With r²SCAN, we obtain for AlGaN2 [R3m] (+0.8% biaxial strain in the (0001) plane) an energy difference ΔE with respect to the unstrained lattice of 2.108 meV per atom and a mean in-plane normal stress in the tension-positive convention of 3.822 GPa.
Calculations on Ga<sub>7</sub>N<sub>3</sub>As<sub>4</sub> [R3] with r²SCAN yield a m<sub>e</sub>* of 0.07 m_0.
With PBEsol+D3(BJ), we obtain for Al5AsSb4 [I-4] (remark: doubtful: it includes the strain energy of another functional's geometry) a formation enthalpy of -0.1 eV/atom.
With rVV10, we obtain for YAuSTe [R-3m] an atomic volume of 28 Å³/atom.
Calculations on BaTl2 [Imma] with SevenNet-l3i5 (machine-learned potential) yield an atomic volume of 36 Å³/atom.
Calculations on stannite Cu2HgGeTe4 (constrained to the Cu2HgSnTe4 lattice) with r²SCAN yield a lowest zone-center optical phonon frequency (negative if imaginary) of 38.55 cm^-1.
With r²SCAN, we obtain for SnSiO<sub>4</sub> [I-4] (pressure: 5 GPa) a volume strain ε<sub>V</sub> of -23.03 %.
Calculations on WAgNi4 [F-43m] with EAM (force field) yield a K<sub>0</sub> of 170 GPa.
Calculations on indium gallium arsenide (In<sub>3</sub>GaAs<sub>4</sub>) [Pmm2] with GGA-PBEsol yield an atomic volume of 27 Å³/atom.
With MACE-MPA-0 (machine-learned potential), we obtain for intermetallic Ag<sub>2</sub>Cu<sub>5</sub>Al [I4/mmm] a C<sub>44</sub> of 69.98 GPa, an isotropic Poisson ratio (VRH) of 0.343, a polycrystalline longitudinal sound velocity of 4.542 km/s, a S-wave velocity of the polycrystalline material of 2.223 km/s and an elastic-constant Debye temperature T<sub>D</sub> of 309.7 K.
Calculations on Mg3BN3 [P4/mmm] with r2SCAN0 yield an atomic volume of 11 Å³/atom. Measurements on Mg3BN3 (P63/mmc) find a volume of 12.46 Å³/atom (diffraction).
Calculations on trigonal BaSi<sub>2</sub> (-0.75% (0001) biaxial strain) with HSE yield an atomic volume of 25 Å³/atom. In the lab, unstrained BaSi2 (P-3m1) shows a volume of 25.20 Å³/atom (diffraction).
With DFT-LDA, we obtain for chromium nickel fluoride (CrNiF<sub>6</sub>) [R-3] a calculated band gap E<sub>g</sub> of 0.0 eV.
With r²SCAN, we obtain for SnGe [P3m1] (remark: without LO-TO splitting) a maximum zone-center phonon frequency (no LO-TO splitting) of 254 cm^-1.
Calculations on barium hafnium arsenide (BaHf<sub>2</sub>As<sub>2</sub>) [I4/mmm] with OFR2 yield a DOS within ~0.2 eV of E<sub>F</sub> of 0.724 states/eV per atom.
With GGA-PBEsol, we obtain for scandium copper oxide (Sc<sub>3</sub>CuO<sub>6</sub>) [P-1] (remark: doubtful) a relative permittivity ε<sub>r</sub> (electronic contribution, averaged over directions) of 7.134 and a long-wavelength index of refraction (isotropic average) of 2.671.
Calculations on δ-NiIn [Pm-3m] with r²SCAN yield an atomic volume of 15 Å³/atom.
Calculations on strontium nickel silicide (SrNiSi) [P4/nmm] (-1% (001) biaxial strain) with CHGNet 0.3.0 (machine-learned potential) (remark: doubtful: it relaxed to a cell whose proportions differ from the given one's by over 8%; without LO-TO splitting) yield a maximum zone-center phonon frequency (no LO-TO splitting) of 275 cm^-1.
Calculations on Mn<sub>2</sub>AlB<sub>2</sub> MAB phase (+2% strain along [100], no Poisson relaxation) with GGA-PBEsol yield a lowest zone-center optical phonon frequency (negative if imaginary) of 219.3 cm^-1.
With r²SCAN, we obtain for Hg<sub>3</sub>S<sub>2</sub>Se [Imm2] a lowest zone-center optical phonon frequency (negative if imaginary) of 19.03 cm^-1.
With r²SCAN, we obtain for RbAuS2O8 [P-1] a calculated band gap E<sub>g</sub> of 2.2 eV.
With r²SCAN, we obtain for CuIn<sub>2</sub>AsTe<sub>2</sub> [I-4m2] (remark: doubtful: the gap is so narrow that the bands may be crossed or inverted) a calculated minimum vertical band gap of 0.093 eV.
Calculations on beta-HfMo2O8 [C2/c] (+2% biaxial strain in the (001) plane, other dimensions held) with optB86b-vdW yield a calculated minimum vertical band gap of 3.039 eV.
Calculations on LiMgN<sub>3</sub>O<sub>6</sub> [R3m] with GGA-PBEsol yield an elastic-constant Debye temperature T<sub>D</sub> of 361.2 K.
Calculations on calcium zirconium oxide (Ca<sub>2</sub>Zr<sub>3</sub>O<sub>8</sub>) [C2/m] with r2SCAN+D3(BJ)-ATM (remark: doubtful: it includes the strain energy of another functional's geometry) yield a formation enthalpy of -3.6 eV/atom.
Calculations on YCuTeS [Cm] with HSE12 yield a calculated band gap E<sub>g</sub> of 1.9 eV.
Calculations on ZrWSSe<sub>3</sub> [P3m1] with r2SCAN+rVV10 (remark: without LO-TO splitting) yield a maximum zone-center phonon frequency (no LO-TO splitting) of 367 cm^-1.
With BEEF-vdW, we obtain for FeC<sub>2</sub>N<sub>2</sub>S<sub>2</sub> [P-1] a largest local magnetic moment (spin contribution) of 1.975 μ_B. In experiments on FeC2N2S2 (C2/m), the ordered moment is 4.95 μB (for Fe, 10 K, neutron powder diffraction).
Calculations on Sc<sub>3</sub>BiSe<sub>4</sub>Te<sub>2</sub> [Cm] with vdW-DF2 yield a formation enthalpy of -1.2 eV/atom.
Calculations on gold fluoride (AuF<sub>3</sub>) [R-3m] with vdW-DF3-opt1 yield an atomic volume of 18 Å³/atom.
With MACE-MPA-0 (machine-learned potential), we obtain for intermetallic NaRhGa [P4/nmm] (remark: without LO-TO splitting) a maximum zone-center phonon frequency (no LO-TO splitting) of 234 cm^-1.
With HSE, we obtain for Cs<sub>3</sub>SO<sub>4</sub>H [P-43m] a calculated band gap E<sub>g</sub> of 3.9 eV.